Simulation summary

DFT-PBEsol predicts that monoclinic intermetallic Fe3Ni in P2/m (-1% [100] uniaxial strain) has a longest center-to-vertex distance in the Ni coordination polyhedron of 2.444 Å and an avg. transverse strain ε_T of 0.177 %.

PET-OMat-S (machine-learned potential) predicts that Mn2CSb in P63/mmc has a c44 of 17.84 GPa and a Poisson's ratio (Hill) of 0.361.

r2SCAN+D3(BJ) gives monoclinic C18H8N4Te2 in C2/m (under 1 GPa) a mass density of 2.706 g/cm³, an average distance from each atom to its closest neighbor of 1.271 Å and a d_avg (Te site to first-shell neighbours) of 2.122 Å.

DFT-PBEsol gives tetragonal tantalum gold antimonide TaAu6Sb in P4/mmm (remark: without LO-TO splitting) a maximum zone-center phonon frequency (no LO-TO splitting) of 141 cm-1.

DFT-r2SCAN gives tetragonal intermetallic FePdPt2Ni4 in P-4m2 (under 6 GPa) a net magnetic moment μ of 0.91 Bohr magnetons per atom.

B1WC predicts that Ba3SrGe2O6 in P-3m1 (-2% biaxial strain in the (10-10) plane) has a computed smallest valence-to-conduction band gap at the same k-point of 3.246 eV.

WC predicts that CoAg in P4/nmm has an electronic density of states near the Fermi level (within about 0.2 eV) of 0.708 states/eV per atom, an average band velocity magnitude at E_F of 3.661 10⁵ m/s, a spin polarisation of the electronic states near the Fermi level of -58.87 % and a max. atomic spin moment m_s of 1.686 μB.

PBEsol+DMFT gives orthorhombic intermetallic FeNi5 in Cmmm (+4.5% [001] uniaxial strain) a largest lasting magnetic moment of any d shell in the paramagnetic regime of 2.526 μB and a maximum instantaneous local moment of a d shell of 2.752 μB.

DFT-HSE06 predicts that rhombohedral mercury iridium fluoride HgIrF6 in R-3 has a mean atomic volume of 15.4 Å³/atom.

DFT-PBEsol gives cubic scandium indium nitride Sc6In2N in Fm-3m a lattice parameter a of 8.909 Å, a mass density of 4.822 g/cm³ and an average distance from each atom to its closest neighbor of 2.391 Å.

DFT-PBEsol predicts that monoclinic copper hafnium zirconium sulfide Cu2HfZr2S8 in C2/m has an electronic density of states near the Fermi level (within about 0.4 eV) of 0.400 states/eV per atom.

BEEF-vdW gives rhombohedral intermetallic Ta7Pt6 in R-3m an electronic density of states near the Fermi level (within about 0.4 eV) of 0.737 states/eV per atom.

MACE-MPA-0 (machine-learned potential) predicts that triclinic Zn2CuP2O8 in P-1 has a mean atomic volume of 11.7 Å³/atom.

DFT-PBEsol predicts that hexagonal aluminum copper silver oxide Al2CuAgO4 in P-6m2 has a CBM effective mass of 0.70 m₀.

DFT-HSE06 predicts that hexagonal V2CSb in P6_3/mmc ((0001) in-plane biaxial strain of +4.5%, no out-of-plane cell relaxation) has an electronic density of states near the Fermi level (within about 0.2 eV) of 0.522 states/eV per atom, a strain energy E_s of 61.14 meV/atom and an average in-plane stress (tensile positive) of 14.82 GPa.

optB88-vdW gives orthorhombic mercuric bromide (HgBr2) in Cmc2_1 (under 3 GPa) (remark: without LO-TO splitting) a maximum zone-center phonon frequency (no LO-TO splitting) of 180 cm-1.

DFT-PBEsol gives orthorhombic Co3GeSi in Cmcm (AFM stacking of FM (100) layers) a mass density of 7.943 g/cm³ and an average distance from each atom to its closest neighbor of 2.289 Å.

SevenNet-l3i5 (machine-learned potential) predicts that cubic intermetallic ZrTa3 in Fm-3m has a c11 of 168.3 GPa, a c12 of 154.4 GPa and a c44 of -21.21 GPa.

AM05 gives monoclinic ordered WGe0.75Si1.25 in Cm ((010) in-plane biaxial strain of +1.2%) an electronic density of states near the Fermi level (within about 0.4 eV) of 0.190 states/eV per atom, a strain energy E_s of 7.162 meV/atom and an average in-plane stress (tensile positive) of 6.294 GPa.

PET-OMat-S (machine-learned potential) gives trigonal barium strontium iron selenide Ba3SrFe2Se9 in P3m1 (under 3 GPa) (remark: not the ground state) a mean atomic volume of 27.3 Å³/atom.

DFT-PBEsol gives tetragonal intermetallic TiFe2In in P4/mmm (magnetic moments in a 90° spiral) a mean atomic volume of 13.5 Å³/atom.

HSE06+D3(BJ) predicts that triclinic C20H12N4NiS8 in P-1 (under 2 GPa) has a max. atomic spin moment m_s of 0.240 μB.

r2SCAN+rVV10 predicts that triclinic C18H10Cl2O2S2 in P-1 has a formation energy from the elements of -0.15 eV atom⁻¹.

DFT-PBEsol predicts that tetragonal ordered HgS0.8Te0.2 in I-4 has a formation energy from the elements of -0.16 eV atom⁻¹.

DFT-PBEsol predicts that Mo3Au5 in Cmmm has a mean atomic volume of 16.3 Å³/atom.

r2SCAN+D3(BJ) gives ZrTiVSe6 in Cm a mean atomic volume of 23.2 Å³/atom.

DFT-PBEsol gives rhombohedral Fe2AsCl in R3m a formation energy from the elements of 0.05 eV atom⁻¹.

DFT-HSE06 predicts that Gd3S2F4 in I4/mmm (+3% uniaxial strain along [001], other dimensions held) has a net magnetic moment μ of 2.34 Bohr magnetons per atom.

DFT-r2SCAN gives orthorhombic WNbTaHfSi2 in Amm2 an electronic density of states near the Fermi level (within about 0.4 eV) of 0.587 states/eV per atom and a configurational energy (Cm ordering taken as zero) of 0.040 meV/atom.

DFT-r2SCAN predicts that monoclinic ZrTi3S3Se5 in Cm (remark: doubtful: the average over energy may be far from the value at the Fermi level itself, and can even change the other way) has an electronic density of states near the Fermi level (within about 0.4 eV) of 0.234 states/eV per atom.

When unstrained Y2C3 (I-43d) is measured, the band gap is 0 eV (a metal, no gap). DFT-r2SCAN gives cubic yttrium sesquicarbide (Y2C3) in I-43d (+1.6% [001] uniaxial strain) a computed energy band gap of 0.00 eV.

DFT-PBEsol predicts that monoclinic iridium nickel silicide Ir5NiSi6 in C2/m has a mean atomic volume of 13.4 Å³/atom.